DFT results

triclinic Au₂RbF₈ (space group P1̄)
functional: DFT (r2SCAN)
magnetic moment: 0.09 μ_B/atom

rhombohedral Al₄NiGdGe₂ (space group R3̄m)
functional: DFT (r2SCAN)
magnetic moment: 0.00 μ_B/atom
experiment: saturation moment per atom 0.8413 μB (polycrystal, in a saturating field, 3 K, VSM magnetisation at 80 kOe)